At the PBEsol level, AgCo [R-3m] shows a net moment of 0.85 μB per atom. At the r2SCAN level, Li2Fe2SeO6 [C2/m] shows a net moment of 0.00 μB per atom. According to r2SCAN, YIn2AlO6 [R3] (on the lattice of ScIn2AlO6) (remark: doubtful) has a hole mass (harmonic mean over directions) of 3.377 m_e. According to r2SCAN, ZrSn2SiO8 [P3m1] (remark: doubtful: it includes the strain energy of another functional's geometry) has an energy of formation of -2.22 eV per atom. At the HSE06@PBE level, ordered GeS0.25Se0.25Te0.5 [Pm] (at 1.5 GPa) shows a computed smallest direct gap of 0.860 eV. In experiments on Ga1.5Al0.5O3 (alloy, monoclinic beta, C2/m), the band gap is 5.15 eV (film, XPS energy loss onset). At the GLLB-SC level, ordered Ga1.5Al0.5O3 [Cm] (-1.6% uniaxial strain parallel to [010]) shows a computed smallest direct gap of 4.869 eV. At the HSE06@PBE level, InAuS3 [Cc] (ε_biax = +1.5% in the (001) plane) shows a computed smallest direct gap of 2.436 eV. According to PET-OMat-S (machine-learned potential), HfSiC2 [Pm] has a lowest optical phonon at the zone centre (negative if imaginary) of 74.96 cm⁻¹. At the LDA level, H2O [P4_2nm] (+3.6% uniaxial strain parallel to [001]) (remark: doubtful) shows a hole mass (harmonic mean over directions) of 1.838 m_e. At the r2SCAN level, ordered W0.5Mo0.5N [Pmm2] shows an energy of formation of -0.30 eV per atom. According to MACE-MPA-0 (machine-learned potential), TiSnPt2S8 [C2/m] has a lowest optical phonon at the zone centre (negative if imaginary) of -76.20 cm⁻¹. At the PBE level, CsPbBr2I [Amm2] (-1.5% uniaxial strain parallel to [100]) shows a hole mass (harmonic mean over directions) of 0.199 m_e.